First-principles data

Na3As-type rubidium antimonide | AM05 | calculated widest gap in the density of states around EF 0.224 eV | calculated ε(lowest unoccupied) − ε(highest occupied) 0.224 eV; vs experimental value: Rb3Sb (β, Fm-3m): band gap 1.0 eV
GaAl2N3 (Cm, No. 8), Hg-for-Ga substitution (site 2 of 2), 1 in 6 | HSEsol | calculated widest gap in the density of states around EF 2.644 eV | calculated ε(lowest unoccupied) − ε(highest occupied) 0.226 eV | net spin magnetisation per cell 1 μ_B | maximum atom-resolved spin moment 0.262 μ_B; vs experimental value: GaAl2N3 (alloy, P63mc): band gap 4.87 eV (film, optical transmittance and reflectance)
W2SSe3 (P3m1, No. 156) | vdW-DF-cx | calculated widest gap in the density of states around EF 0.833 eV | calculated ε(lowest unoccupied) − ε(highest occupied) 0.833 eV
SnSb2Te4 (R-3m, No. 166), neutral interstitial O, 28-atom cell | HSE06@PBE | calculated widest gap in the density of states around EF 0.512 eV | calculated ε(lowest unoccupied) − ε(highest occupied) 0.512 eV